DFT-r2SCAN predicts that pyrochlore Sc2Si2O7 [Fd-3m] has a unit cell dimension a of 9.301 angstrom. When it is measured, a = 9.287 Å (powder, X-ray diffraction).

DFT-r2SCAN predicts that HgMg<sub>2</sub>Te<sub>4</sub>Zn [P3m1, No. 156] has a unit cell dimension a of 4.523 angstrom and a c lattice constant of 14.86 angstrom.

DFT-r2SCAN gives a Pt substitutional on Rh (next to 6 Lu and 3 Sn) in LuRhSn [P31m, No. 157] (substituted fraction x = 1/9) a unit cell dimension a of 7.571 angstrom, a c lattice constant of 3.638 angstrom, a doped-site bond distance d<sub>avg</sub>, averaged over the 9 nearest neighbours of 2.919 angstrom and a volumetric strain based on volume per atom of 0.235 %.

DFT-r2SCAN gives Mo<sub>2</sub>TiV<sub>5</sub> [I4/mmm, No. 139] a unit cell dimension a of 6.102 angstrom, a c lattice constant of 6.107 angstrom, a mass per unit volume of 7.223 g cm⁻³, an average nearest-neighbour interatomic distance of 2.643 angstrom and an average nearest-neighbor distance around Mo (CN = 8) of 2.643 angstrom.

r²SCAN+D3(BJ) gives Hf2ZrTiS8 [P1] a unit cell dimension a of 3.593 angstrom, a lattice parameter b of 6.222 angstrom and a c lattice constant of 12.18 angstrom.

DFT-r2SCAN predicts that TiMnFe4 [F-43m] (remark: doubtful) has a unit cell dimension a of 6.763 angstrom.

r²SCAN+D3(BJ) gives a Fe substitutional on Ni in Ni<sub>2</sub>PTe<sub>2</sub> [P6<sub>3</sub>/mmc, No. 194] (substituted fraction x = 1/12) a unit cell dimension a of 3.558 angstrom, a c lattice constant of 17.60 angstrom, a doped-site bond distance d<sub>avg</sub>, averaged over the 7 nearest neighbours of 2.400 angstrom and a volumetric strain based on volume per atom of -0.035 %.

DFT-r2SCAN predicts that a Ca substitutional on Sr in BaGeRhSr [R3m, No. 160] (substituted fraction x = 1/7) has a unit cell dimension a of 4.340 angstrom, a c lattice constant of 25.73 angstrom, a doped-site bond distance d<sub>avg</sub>, averaged over the 6 nearest neighbours of 3.087 angstrom and a volumetric strain based on volume per atom of -0.759 %.

DFT-r2SCAN predicts that B substituting for C (site 1 of 2) in V8Ga2C3N3 [P-3m1] (11.1% B) has a unit cell dimension a of 2.924 angstrom, a c lattice constant of 22.23 angstrom, a doped-site bond distance d<sub>avg</sub>, averaged over the 6 nearest neighbours of 2.119 angstrom and a volumetric strain based on volume per atom of 0.292 %.

DFT-PBEsol predicts that CuGa<sub>4</sub>Pt<sub>3</sub>Y<sub>2</sub> [C222, No. 21] has a unit cell dimension a of 5.774 angstrom, a lattice parameter b of 5.788 angstrom and a c lattice constant of 10.63 angstrom.

DFT-r2SCAN gives a Cd substitutional on Mg in InLa<sub>2</sub>MgN [P4/mmm, No. 123] (substituted fraction x = 1/6) a unit cell dimension a of 5.112 angstrom, a c lattice constant of 4.632 angstrom, a doped-site bond distance d<sub>avg</sub>, averaged over the 2 nearest neighbours of 2.611 angstrom and a volumetric strain based on volume per atom of 0.762 %.

DFT-r2SCAN gives a P substitutional on Se (site 4 of 5) in ordered CdSe<sub>0.875</sub>Te<sub>0.125</sub> [Pm, No. 6] (substituted fraction x = 1/14) a unit cell dimension a of 7.168 angstrom, a lattice parameter b of 8.634 angstrom, a c lattice constant of 7.588 angstrom, a doped-site bond distance d<sub>avg</sub>, averaged over the 4 nearest neighbours of 2.508 angstrom and a volumetric strain based on volume per atom of -0.850 %.

DFT-r2SCAN gives a Pd substitutional on Cu in Cu<sub>2</sub>MgY [Fm-3m, No. 225] (x_Pd = 3.12%) a unit cell dimension a of 6.622 angstrom, a doped-site bond distance d<sub>avg</sub>, averaged over the 8 nearest neighbours of 2.880 angstrom and a volumetric strain based on volume per atom of 0.205 %.

DFT-r2SCAN gives a Ru substitutional on Co in CoPd<sub>2</sub>Pt<sub>9</sub> [P4/mmm, No. 123] (substituted fraction x = 1/4) (remark: not the ground state) a unit cell dimension a of 3.909 angstrom, a c lattice constant of 11.77 angstrom, a doped-site bond distance d<sub>avg</sub>, averaged over the 12 nearest neighbours of 2.748 angstrom and a volumetric strain based on volume per atom of 0.344 %.

DFT-r2SCAN gives a Sr substitutional on La (site 1 of 2) in AlGeLa [P6<sub>3</sub>/mmc, No. 194] (substituted fraction x = 1/12) a unit cell dimension a of 4.274 angstrom, a c lattice constant of 18.07 angstrom, a doped-site bond distance d<sub>avg</sub>, averaged over the 12 nearest neighbours of 3.363 angstrom and a volumetric strain based on volume per atom of 0.444 %.

DFT-PBEsol gives Al2V2O7 [C2/c] a unit cell dimension a of 6.376 angstrom, a lattice parameter b of 8.053 angstrom and a c lattice constant of 10.07 angstrom.

DFT-r2SCAN gives Be substituting for Al in Ga3AlP2As2 [P-4m2] (1 in 4) a unit cell dimension a of 3.903 angstrom, a c lattice constant of 11.11 angstrom, a doped-site bond distance d<sub>avg</sub>, averaged over the 4 nearest neighbours of 2.229 angstrom and a volumetric strain based on volume per atom of -1.763 %.

DFT-HSE06 predicts that Pb<sub>7</sub>S<sub>6</sub>Se [R-3, No. 148] has a unit cell dimension a of 11.22 angstrom and a c lattice constant of 10.40 angstrom.

DFT-r2SCAN predicts that an In substitutional on Ga (site 2 of 2) in hexagonal Ga<sub>2</sub>S<sub>3</sub> (substituted fraction x = 1/12) has a unit cell dimension a of 6.524 angstrom, a c lattice constant of 18.23 angstrom, a doped-site bond distance d<sub>avg</sub>, averaged over the 4 nearest neighbours of 2.473 angstrom and a volumetric strain based on volume per atom of 2.013 %.

DFT-r2SCAN gives Ag<sub>3</sub>Ca<sub>3</sub>PSb<sub>2</sub> [P-62m, No. 189] a unit cell dimension a of 7.391 angstrom, a c lattice constant of 4.455 angstrom, a mass per unit volume of 5.660 g cm⁻³, an average nearest-neighbour interatomic distance of 2.865 angstrom and an average nearest-neighbor distance around Ag (CN = 12) of 3.169 angstrom.

DFT-r2SCAN gives Sc2PdCu2 [I4/mmm] a unit cell dimension a of 3.299 angstrom, a c lattice constant of 14.77 angstrom, a mass per unit volume of 6.683 g cm⁻³, an average nearest-neighbour interatomic distance of 2.686 angstrom and a minimum nearest-neighbour distance of 2.622 angstrom.

DFT-r2SCAN predicts that a Fe substitutional on In (site 1 of 8) in ordered InP<sub>0.75</sub>As<sub>0.25</sub> [Pm, No. 6] (substituted fraction x = 1/16) has a unit cell dimension a of 7.249 angstrom, a lattice parameter b of 4.182 angstrom, a c lattice constant of 13.73 angstrom, a doped-site bond distance d<sub>avg</sub>, averaged over the 4 nearest neighbours of 2.428 angstrom and a volumetric strain based on volume per atom of -1.520 %.

DFT-r2SCAN predicts that a Sr substitutional on La (6-fold site) in AlB<sub>2</sub>La<sub>3</sub>Pt<sub>9</sub> [P-3m1, No. 164] (substituted fraction x = 1/6) has a unit cell dimension a of 5.837 angstrom, a c lattice constant of 9.197 angstrom and a volumetric strain based on volume per atom of -0.083 %.

DFT-r2SCAN predicts that a Sb substitutional on Nb in a sheet of NbS<sub>8</sub>Sn<sub>3</sub> (substituted fraction x = 1/4) has a unit cell dimension a of 3.610 angstrom, a lattice parameter b of 12.82 angstrom, a vertical distance between the top and bottom atoms of 2.998 angstrom, a doped-site bond distance d<sub>avg</sub>, averaged over the 6 nearest neighbours of 2.569 angstrom and a per-atom area change ΔA/A<sub>0</sub> of -0.104 %.

DFT-r2SCAN gives a F substitutional on O (6-fold site) in tetragonal O<sub>3</sub>SrTi [I4/mcm, No. 140] (x_F = 16.7%) a unit cell dimension a of 5.545 angstrom, a c lattice constant of 8.009 angstrom, a doped-site bond distance d<sub>avg</sub>, averaged over the 2 nearest neighbours of 2.125 angstrom and a volumetric strain based on volume per atom of 2.832 %.

DFT-r2SCAN gives a Cd substitutional on In in Hf<sub>3</sub>InN<sub>2</sub> [P6<sub>3</sub>/mmc, No. 194] (substituted fraction x = 1/6) a unit cell dimension a of 3.203 angstrom, a c lattice constant of 20.24 angstrom, a doped-site bond distance d<sub>avg</sub>, averaged over the 12 nearest neighbours of 3.141 angstrom and a volumetric strain based on volume per atom of 0.044 %.

DFT-r2SCAN predicts that Al<sub>8</sub>HfSc<sub>3</sub> [R3m, No. 160] has a unit cell dimension a of 5.317 angstrom and a c lattice constant of 26.05 angstrom.

DFT-HSE06 predicts that a free-standing 2D crystal of HISr has a unit cell dimension a of 4.259 angstrom and a vertical distance between the top and bottom atoms of 5.802 angstrom.

DFT-PBEsol gives a Ni substitutional on Ti in HfGa2-type Al<sub>2</sub>Ti (substituted fraction x = 1/8) a unit cell dimension a of 3.922 angstrom, a c lattice constant of 23.90 angstrom, a doped-site bond distance d<sub>avg</sub>, averaged over the 12 nearest neighbours of 2.770 angstrom and a volumetric strain based on volume per atom of -1.547 %.

DFT-PBEsol gives Cl substituting for Se (site 2 of 4) in Pb7Se4Te3 [Cm] (1 in 12) a unit cell dimension a of 7.686 angstrom, a lattice parameter b of 4.413 angstrom, a c lattice constant of 25.39 angstrom, a doped-site bond distance d<sub>avg</sub>, averaged over the 6 nearest neighbours of 3.176 angstrom and a volumetric strain based on volume per atom of 0.426 %.

DFT-r2SCAN predicts that a S substitutional on N (next to 2 Al and 2 Ga) in AlGa<sub>2</sub>N<sub>4</sub>Y [Pmm2, No. 25] (x_S = 6.25%) has a unit cell dimension a of 3.337 angstrom, a lattice parameter b of 6.846 angstrom, a c lattice constant of 4.587 angstrom, a doped-site bond distance d<sub>avg</sub>, averaged over the 4 nearest neighbours of 2.338 angstrom and a volumetric strain based on volume per atom of 4.529 %.

DFT-PBEsol gives a P substitutional on Te (next to 3 Ge and 3 Te) in GeSb<sub>2</sub>Te<sub>4</sub> [R-3m, No. 166] (substituted fraction x = 1/16) a unit cell dimension a of 4.202 angstrom, a c lattice constant of 38.82 angstrom, a doped-site bond distance d<sub>avg</sub>, averaged over the 6 nearest neighbours of 2.853 angstrom and a volumetric strain based on volume per atom of -2.111 %.